First-principles data

N on the O site (site 1 of 3) in SnTi3O8 (Immm) (doped with 3.12% nitrogen) was studied in r2SCAN, where its total magnetic moment per cell equals 1 μB and its largest on-site spin moment equals 0.653 μB.
Within revPBE, a (010)-oriented surface of SnGeS2 (Cm) (7.8 Å thick film) (remark: doubtful: it includes the strain energy of another functional's geometry) is found to have a surface formation energy of -0.1 J/m2.
Within r2SCAN0, Si3As4 (P-43m) is found to have a computed band gap of 1.8 eV.
Zn on the Al site (site 2 of 4) in Al2GaP3 (P1) (1 in every 8 substituted) was studied in PBE, where its cell length a equals 3.871 Å, its b equals 6.414 Å, its lattice constant c equals 10.25 Å, its mean distance between the dopant and its 4 nearest neighbours equals 2.380 Å and its ΔV/V (per-atom volumes) equals -0.284 %.
A (010)-oriented surface of hafnium titanate (HfTiO4) (P21/m) (7.3 Å thick film) was studied in PBE, where its electron affinity equals 3.9 eV.
A (001)-oriented surface of SnGeO4 (P21/c) (7.5 Å thick film) was studied in PBE, where its electron affinity equals 6.6 eV.
Within PBE, Hf substituting for Nb (site 1 of 2) in TaNbSi4 (P2) (1 in 6) is found to have a density of electronic states g(E) within roughly 0.4 eV on either side of the Fermi level of 0.298 states/eV per atom.
Within SevenNet-0 (machine-learned potential), Hf6C5 (C2/m) is found to have an E_form of -0.9 eV/atom.
A (001)-oriented surface of gold (Au) (Fm-3m) (14.6 Å thick film) was studied in PBE+D3(BJ), where its density of electronic states g(E) within roughly 0.2 eV on either side of the Fermi level equals 0.265 states/eV per atom.
Within PBEsol, a (10-11)-oriented surface of GST-124 (GeSb2Te4) (R-3m) (7.3 Å thick film) is found to have a surface formation energy of 0.3 J/m2.
The (10-10) surface of VMoN2 (P-3m1) (4.8 Å film) was studied in PET-MAD-S 1.6 (machine-learned potential), where its surface formation energy equals 2.1 J/m2.
Within revPBE, a (111)-oriented surface of bcc elemental iron (Im-3m) (11.3 Å thick film) is found to have a density of electronic states g(E) within roughly 0.2 eV on either side of the Fermi level of 1.137 states/eV per atom, a spin polarisation near the Fermi level of 22.46 % and a largest on-site spin moment of 2.745 μB.
LaMnSi2 (Cmcm) was studied in r2SCAN, where its net spin moment equals 0.8 μB per atom. In experiments on it, the saturation moment per atom is 0.45 μB (powder, 4.2 K, magnetisation extrapolated to infinite field).
Within PBE, a (001)-oriented surface of Cd2P3I (C2/c) (11.1 Å thick film) is found to have an E_vac − E_VBM of 4.9 eV.
Within PBE0, a (11-20)-oriented surface of MgGaInO4 (R3m) (8.4 Å thick film) is found to have an E_vac − E_VBM of 7.3 eV.
Within PBE, malayaite (SnCaSiO5) is found to have a cell length a of 6.799 Å, a b of 8.996 Å and a lattice constant c of 7.267 Å. In the lab, it shows a = 6.668 Å (X-ray diffraction, on the paper's own axes).
Within MACE-MPA-0+D3(BJ) (machine-learned potential), the (11-20) surface of In2PAs (R3m) (4.3 Å film) is found to have a surface formation energy of 0.6 J/m2.
SnGeSi4O12 (C2) was studied in SevenNet-0 (machine-learned potential), where its Debye temperature ΘD from the average sound velocity equals 407.0 K.
A (100)-oriented surface of IrRe3 (I4/mmm) (3.9 Å thick film) was studied in PET-MAD-S 1.6 (machine-learned potential), where its surface formation energy equals 3.5 J/m2.
dilithium peroxide (LiO) (P-62m) was studied in HSE06, where its computed largest spacing between adjacent energy levels near the Fermi level equals 4.246 eV and its computed occupied-unoccupied gap equals 4.246 eV. Experimentally, LiO (P63/mmc) has an optical gap of 3.0 eV (powder, 295 K, UV/Vis diffuse reflectance).
A (010)-oriented surface of ZnMg2O3 (Immm) (8.5 Å thick film) was studied in SevenNet-0 (machine-learned potential), where its surface formation energy equals 0.8 J/m2.
Within LDA, the (110) surface of CsCl-type LiAg (Pm-3m) (11.1 Å film) is found to have an E_vac − EF of 3.7 eV.
A (110)-oriented surface of AgMg (Pm-3m) (4.6 Å thick film) was studied in revPBE, where its surface formation energy equals 0.8 J/m2.
Within SevenNet-0 (machine-learned potential), a (010)-oriented surface of Al5Mg (C2/m) (8.8 Å thick film) is found to have a surface formation energy of 0.6 J/m2.
A (11-20)-oriented surface of GaScY2N4 (R3m) (4.9 Å thick film) was studied in PET-MAD-S 1.6 (machine-learned potential), where its surface formation energy equals 2.0 J/m2.
Within LDA, a neutral Au-site vacancy (site 3 of 3) in Sn6CuAu5 (P-3m1) (pure-element reservoirs, 36-atom supercell) (remark: doubtful: it includes the strain energy of another functional's geometry) is found to have a ΔEf of 0.9 eV.
Within r2SCAN+D3(BJ), Mo3WS8 (Imm2) is found to have a computed largest spacing between adjacent energy levels near the Fermi level of 1.013 eV and a computed occupied-unoccupied gap of 1.013 eV.
Within r2SCAN, WVS3Se (P3m1) is found to have a density of electronic states g(E) within roughly 0.4 eV on either side of the Fermi level of 0.208 states/eV per atom, a spin polarisation near the Fermi level of -38.58 % and a largest on-site spin moment of 0.844 μB.
The (110) surface of tetragonal zircon BiVO4 (I41/amd) (7.7 Å film) was studied in PW91, where its computed Eg (direct) equals 2.114 eV.
The (111) surface of NiSi2 (Fm-3m) (9.4 Å film) was studied in PBE, where its E_vac − EF equals 4.5 eV. In the lab, NiSi2 (Fm-3m) shows a work function of 5.03 eV.
A (11-20)-oriented surface of WSiC2 (P3m1) (4.7 Å thick film) was studied in PBE, where its surface formation energy equals 2.0 J/m2.
D03 triiron aluminide was studied in LDA, where its density of electronic states g(E) within roughly 0.4 eV on either side of the Fermi level equals 1.128 states/eV per atom, its spin polarisation near the Fermi level equals -5.50 % and its largest on-site spin moment equals 2.234 μB. When Fe3Al (Fm-3m) is measured, the ordered moment is 1.5 μB (for Fe).